crystal  symmetry  case  method  remark  result  lab value
Cs1 K1 Sb1  P6₃/mmc, hexagonal  -  r2SCAN+rVV10  -  volume 40.6 Å³ per atom  -
SrFe2O4  Pca21  -  r2SCAN  -  volume 14.3 Å³ per atom  SrFe2O4 (P21/c): volume 14.32 Å³/atom (diffraction)
Ca2 F1 Ga2 In1 O12 Si3  P2₁/m, monoclinic  -  G0W0 with spin-orbit coupling  -  computed band gap 6.74 eV  -
cubic BaSnO₃  Pm3̄m, cubic  -  HSE06  -  computed least direct gap 2.95 eV  smallest direct gap 3.1 eV (cubic perovskite, single crystal, optical transmission)
Mg1 Sb2  I4₁22, tetragonal  temperature: 300  r2SCAN+rVV10  -  lattice thermal conductivity along c at 300 K by the Boltzmann equation in r2SCAN 4.20 W/(m K)  -
Hf1 In1 Li1 Pd1  F4̄3m, cubic  -  r2SCAN  -  net magnetic moment 0.00 μB per atom  -
Sn3AsTe2  P-3m1  -  r2SCAN+rVV10  -  density 6.68 g/cm³; energy above competing phases 34 meV/atom; cohesive energy 3.26 eV/atom; states at Fermi level 0.45 per eV per atom  -
Co2 Fe3 Ir3  R3̄m, rhombohedral  -  r2SCAN  -  bulk modulus 236 GPa  -
Cu1 Lu1 Se1 Te3 Zn2(112̄0) surface  R3m, rhombohedral  -  r2SCAN+rVV10  -  surface energy 0.58 J/m²  -
Bi1 Mg3 N1  P6₃/mmc, hexagonal  -  r2SCAN  -  formation energy -0.52 eV per atom  -
Br3 Tc1  Pmmn, orthorhombic  -  r2SCAN+rVV10 with independent particles and HSE06's gap, where absorption reaches 1 per μm  -  photon energy at which absorption reaches 1 per μm 1.54 eV  -
ordered Cd₀.₂₅Zn₀.₇₅Se  C2, monoclinic  -  HSE06  -  computed least direct gap 2.17 eV; computed band gap with spin-orbit coupling 2.03 eV  Cd0.25Zn0.75Se (alloy, F-43m): band gap 2.46 eV (film, 15 K, photoluminescence)
As2 Mg2 Se1 Sn1  I4̄m2, tetragonal  -  r2SCAN  -  density 4.04 g/cm³; energy above competing phases 18 meV/atom; cohesive energy 3.24 eV/atom  -
Al3 Ni4 Si5  P4̄3m, cubic  -  r2SCAN  -  volume 13.4 Å³ per atom  -
Be2 Ge1 N4 Si1  I4̄, tetragonal  -  r2SCAN+rVV10  -  formation energy -1.14 eV per atom  -
osarsite (OsAsS)  -  (1 0 0) facet  r2SCAN  -  surface energy 1.52 J/m²  -
RbHgZnF6  F-43m  -  r2SCAN  the magnetic order is undecided  net magnetic moment 0.03 μB per atom  -
Ag2 In2 S3 Te1  C2, monoclinic  -  r2SCAN+rVV10  -  shear modulus 13 GPa; Young's modulus 37 GPa  -
Se2 Te1 Zr1  Pmn2₁, orthorhombic  -  r2SCAN+rVV10  -  volume 26.0 Å³ per atom  -
Cs1 I5 Pb2  Cmmm, orthorhombic  -  r2SCAN+rVV10  -  volume 46.5 Å³ per atom  -
Li2 Na1 S2 Se4 Zr3  Fddd, orthorhombic  -  r2SCAN  -  formation energy -1.54 eV per atom  -
Mg1 Pb4  P3̄m1, trigonal  -  r2SCAN+rVV10  -  density 9.90 g/cm³; energy above competing phases 42 meV/atom; cohesive energy 2.85 eV/atom; states at Fermi level 0.53 per eV per atom  -
Al5 Mn4 Si3  P4mm, tetragonal  -  r2SCAN+rVV10  the magnetic order is undecided  largest atomic moment 2.77 μB; magnetisation 0.18 T; size of the spin polarisation at Fermi level 29 %; lead of parallel spins over the best other order 0.0 meV per magnetic atom  -
Li2 Mg1 Nb4 O8  R3̄m, rhombohedral  gap: G0W0  the Bethe-Salpeter equation (on r2SCAN's bands, from G0W0's gap)  -  computed photon energy of the first bright exciton (counted from G0W0's gap) 2.35 eV  -